Computed values

Task: estimate the PBEsol result for NaCl-type gadolinium antimonide.
Answer: lattice constant a 6.172 Å
Experimentally, GdSb (Fm-3m) has a = 6.21 Å (rock salt, quoted from earlier literature).

Q: What does PBE give for a Sr substitutional on Sc (site 2 of 3) in ScAlN2 in No. 8 (8.33% Sr)?
A: The lattice constant a is 17.71 Å, the lattice constant b is 3.336 Å, the lattice constant c is 5.159 Å, the mean distance from the doped site to its 4 nearest neighbours is 2.441 Å and the change in volume per atom is 2.048 %.

Q: What does PBEsol give for Mo substituting for W in SrWO4 in C2/c (1 in 4)?
A: The lattice constant a is 7.636 Å, the lattice constant b is 11.84 Å, the lattice constant c is 5.400 Å, the mean distance from the doped site to its 4 nearest neighbours is 1.777 Å and the change in volume per atom is -0.061 %.

Task: estimate the PBE result for an In substitutional on Sn in BeSnAs2 in No. 160 (1 in 7).
Answer: lattice constant a 3.993 Å, lattice constant c 19.90 Å, mean distance from the doped site to its 4 nearest neighbours 2.637 Å and change in volume per atom -0.196 %

Q: What does PBEsol give for TiMoGe2Si2 in No. 5?
A: The lattice constant a is 4.760 Å, the lattice constant b is 8.372 Å, the lattice constant c is 4.926 Å, the density is 6.654 g/cm³, the mean distance to the nearest neighbour is 2.548 Å and the β of the conventional cell is 118.6 °.

Task: estimate the PBEsol result for a (0001) surface slab of gallium(III) oxide (about 9 Å thick).
Answer: lattice constant a 5.006 Å, mean distance to the nearest neighbour 1.879 Å and height between the outermost atoms 6.849 Å

Task: estimate the LDA result for TiTaGe2 in No. 38.
Answer: lattice constant a 8.325 Å, lattice constant b 3.018 Å, lattice constant c 5.009 Å, density 9.873 g/cm³, mean distance to the nearest neighbour 2.676 Å and shortest distance between two atoms 2.662 Å

Q: What does PBEsol give for Ga3PAs2 in No. 186?
A: The lattice constant a is 3.936 Å, the lattice constant c is 19.48 Å, the density is 4.954 g/cm³, the mean distance to the nearest neighbour is 2.402 Å and the shortest distance between two atoms is 2.367 Å.